DFT results

TiZnPb$_2$ (space group P4/mmm, no. 123) by HSE → bulk modulus 70 GPa
Zr$_2$PdSi$_2$ (space group Immm, no. 71) by SevenNet-0 (machine-learned potential) → bulk modulus 157 GPa
HfCdGa$_2$ (space group P4/mmm, no. 123), constrained to the HfZnGa$_2$ lattice by GGA-PBEsol → bulk modulus 166 GPa
Zn$_2$GaAl (space group Pmma, no. 51) by GGA-PBEsol → bulk modulus 79 GPa
CaNiGe$_2$ (space group Cmcm, no. 63) by MACE-MPA-0 (machine-learned potential) → bulk modulus 76 GPa
TaHf6 (space group I4/mmm) by r²SCAN → bulk modulus 112 GPa
TiRuPtZn (space group F-43m) by MACE-MPA-0 (machine-learned potential) → bulk modulus 228 GPa
Ta$_3$VCrN$_5$ (space group R3m, no. 160) by PET-OMat-S (machine-learned potential) → bulk modulus 263 GPa
In$_4$Bi (space group P$\bar{3}$m1, no. 164) by MACE-MPA-0 (machine-learned potential) → bulk modulus 32 GPa
BaRu$_2$SbP (space group I4mm, no. 107), constrained to the BaRu$_2$AsP lattice by PET-OMAD-S (machine-learned potential) → bulk modulus 103 GPa
LiLuPtGe (space group F$\bar{4}$3m, no. 216) by MACE-MPA-0 (machine-learned potential) → bulk modulus 124 GPa
Ca$_2$Pd$_2$Al (space group Fdd2, no. 43) by PET-OMat-S (machine-learned potential) → bulk modulus 56 GPa
Fe$_2$Co$_3$Pt (space group P$\bar{3}$m1, no. 164) by EAM (force field) → bulk modulus 232 GPa
InGa$_3$SbAs$_3$ (space group P1, no. 1) by PET-OMat-S (machine-learned potential) → bulk modulus 52 GPa
MoSi2-type Au$_2$Al by WC → bulk modulus 159 GPa
Ir$_7$Cd (space group Fm$\bar{3}$m, no. 225), constrained to the Ir$_7$Ga lattice by HSE → bulk modulus 398 GPa
K$_2$ScAlF$_4$Cl$_4$ (space group I4/mmm, no. 139) by PET-MAD-S 1.6 (machine-learned potential) → bulk modulus 51 GPa
IrCo4Al5 (space group P4/mmm) by r²SCAN → bulk modulus 208 GPa
lead monosulfide (space group I4/mmm, no. 139) by rev-vdW-DF2 → bulk modulus 57 GPa; vs expt.: PbS (rocksalt (B1), Fm-3m): bulk modulus 62.8 GPa
Sc$_3$Cu$_2$Zn (space group P4/mmm, no. 123) by PET-OMAD-S (machine-learned potential) → bulk modulus 85 GPa
Zr$_6$O$_3$N (space group R32, no. 155), ordering with R32 symmetry, 50% of pairs unlike by SevenNet-l3i5 (machine-learned potential) → bulk modulus 207 GPa
NaSrSbCl$_6$ (space group P312, no. 149) by GGA-PBEsol → bulk modulus 18 GPa
YTiNi (space group Pnma, no. 62) by GGA-PBEsol → bulk modulus 94 GPa
VFe$_4$AlSi$_2$ (space group R$\bar{3}$m, no. 166), ordering with R$\bar{3}$m symmetry, 50% of pairs unlike by MACE-MPA-0 (machine-learned potential) → bulk modulus 261 GPa
Mg$_2$GdPt$_9$ (space group R$\bar{3}$m, no. 166) by PET-OMat-S (machine-learned potential) → bulk modulus 164 GPa
InAlPSb (space group P3m1, no. 156) by GGA-PBEsol → bulk modulus 56 GPa
columbium by PET-MAD-S 1.6 (machine-learned potential) → bulk modulus 107 GPa; vs expt.: bulk modulus 169 GPa (bcc)
InGa$_6$N$_7$ (space group R3m, no. 160) by MACE-MPA-0 (machine-learned potential) → bulk modulus 148 GPa
Ba$_2$Ag$_2$ZnO$_2$S$_2$ (space group I4/mmm, no. 139) by GGA-PBEsol → bulk modulus 77 GPa
TiFeGe (space group P6$_3$/mmc, no. 194) by MACE-MPA-0 (machine-learned potential) → bulk modulus 155 GPa
CdMg2ZnTe4 (space group Pmm2) by GGA-PBEsol → bulk modulus 41 GPa
CuNi$_5$Mn$_2$ (space group I4/mmm, no. 139) by MACE-MPA-0 (machine-learned potential) → bulk modulus 181 GPa